r2SCAN run on Nb6Ga2C (I4/mmm) finished: average volume per atom = 16.3 Å3/atom
PBEsol run on Pt3Ni5Ge3Si5 (Cm), at 9 GPa finished: average volume per atom = 12.9 Å3/atom
HSE06 run on rock-salt YSe (Fm-3m), +0.8% uniaxial strain along [001] finished: average volume per atom = 23.8 Å3/atom [measured: unstrained YSe (Fm-3m): volume 23.76 Å³/atom (diffraction)]
PBEsol+DMFT run on Mo3Se4 (R-3m) (remark: not the ground state) finished: highest long-lived on-site d-electron moment in the paramagnetic (PM) phase = 2.106 Bohr magnetons, maximum instantaneous local moment of a d shell = 2.615 Bohr magnetons
HSE06+D3 run on Ga7AlSe5S3 (P3m1) finished: calculated direct gap E_g,dir = 2.279 eV
HSE06 run on Ca2GeTe4 (P2_1/m) finished: calculated direct gap E_g,dir = 0.643 eV
HSE06 run on wolframite-type NiMoO4, -3% (001) biaxial strain, out-of-plane dimension fixed finished: maximum spin magnetic moment on a single atom = 1.700 Bohr magnetons, strain energy = 24.71 meV per atom, mean biaxial stress (tension positive) = -12.96 GPa [measured: unstrained NiMoO4 (C2/m): ordered moment 1.45 μB (for Ni, 1.5 K, neutron powder diffraction)]
HSE12 run on ordered In0.625Ga0.375Bi (C2/m) (remark: doubtful) finished: average DOS within approximately ±0.4 eV of the Fermi level = 0.493 states/eV per atom
PBEsol run on Rh5Fe (P4/mmm), at 5 GPa (remark: not the ground state) finished: average DOS within approximately ±0.2 eV of the Fermi level = 1.248 states/eV per atom, spin polarisation near the Fermi level = 3.88 %, maximum spin magnetic moment on a single atom = 2.309 Bohr magnetons, m_L (most magnetic element) = 0.058 Bohr magnetons
r2SCAN run on Mg2CuFeO3Se (P4/nmm) finished: net spin moment = 0.55 μ_B/atom
LDA run on Mn3Sn (Pm-3n) (remark: not the ground state) finished: average DOS within approximately ±0.2 eV of the Fermi level = 0.851 states/eV per atom, spin polarisation near the Fermi level = -49.57 %, maximum spin magnetic moment on a single atom = 3.706 Bohr magnetons [measured: Mn3Sn (hexagonal, AB-stacked breathing kagome, P63/mmc): ordered moment 3 μB (for Mn, neutron diffraction)]
CAM-B3LYP run on KBaAs (F-43m) finished: compression modulus = 25 GPa
r2SCAN run on LaPt4Ag (F-43m) finished: E_f = -0.80 eV/atom
LDA run on CrMn2Co (Fm-3m), +2.4% biaxial strain in the (110) plane (remark: doubtful) finished: calculated energy band gap = 0.00 eV
rev-vdW-DF2 run on NiPS3 (C2/m), +3% uniaxial strain along [100], other dimensions held finished: hole effective mass m_h* harmonically averaged over directions = 0.780 mₑ, maximum spin magnetic moment on a single atom = 1.057 Bohr magnetons, strain energy = 6.681 meV per atom, axial stress under uniaxial loading (tensile positive) = 3.998 GPa [measured: unstrained NiPS3 (monoclinic layered honeycomb, C2/m): ordered moment 1.05 μB (for Ni, quoted from earlier experiment)]
SevenNet-0 (machine-learned potential) run on Nb6C5As (P-31m) finished: elastic constant C11 = 269.1 GPa, elastic constant C12 = 231.7 GPa, elastic constant C13 = 153.9 GPa, elastic constant C33 = 290.2 GPa, elastic constant C44 = 25.39 GPa